Calculated properties

Formula & Space group & experiment & Functional & Cell volume per atom [Å³/atom] \\
\hline
monoclinic FeZnSi₂O₆ & C2/c, no. 15 & - & r2SCAN+U+rVV10 & 11.2 \\
LaMn4Si2 & Cmmm & - & DFT-r2SCAN & 17.8 \\
tetragonal PtPd₂₃Sr₈O₃₂ & I-4m2, no. 119 & - & DFT-r2SCAN & 12.5 \\
hexagonal ZrHf₃N₄ & P-6m2, no. 187 & - & DFT-r2SCAN & 11.8 \\
Ni3SiH & Pm-3m & - & DFT-r2SCAN & 8.8 \\
monoclinic GdS₂H & P2₁/c, no. 14 & - & r2SCAN+rVV10 & 19.7 \\
hexagonal La₂O₃ & P-3m1, no. 164 & La2O3 (Ia-3): volume = 18.62 Å³/atom (diffraction) & DFT-r2SCAN & 16.4 \\
tetragonal PdTi₅ & P4/mmm, no. 123 & - & r2SCAN+rVV10 & 16.5 \\
Ce3CuSi2 & Pnma & - & DFT-r2SCAN & 22.3 \\
orthorhombic Ti₂Se & Pnnm, no. 58 & volume = 16.46 Å³/atom (diffraction) & r2SCAN+rVV10 & 16.1 \\
tetragonal Mg₂GeSiN₄ & I-4, no. 82 & - & DFT-r2SCAN & 11.1 \\
monoclinic CrFeY₂O₆ & P2₁/c, no. 14 & - & r2SCAN+rVV10 & 11.0 \\
rhombohedral ZnYPO & R-3m, no. 166 & - & DFT-r2SCAN & 16.4 \\
Mo5As4 & I4/m & - & DFT-r2SCAN & 16.9 \\
tetragonal GaIn₂P₃ & I-4m2, no. 119 & - & r2SCAN+rVV10 & 23.6 \\
orthorhombic LaCa₂Ge₄ & Immm, no. 71 & - & DFT-r2SCAN & 24.2 \\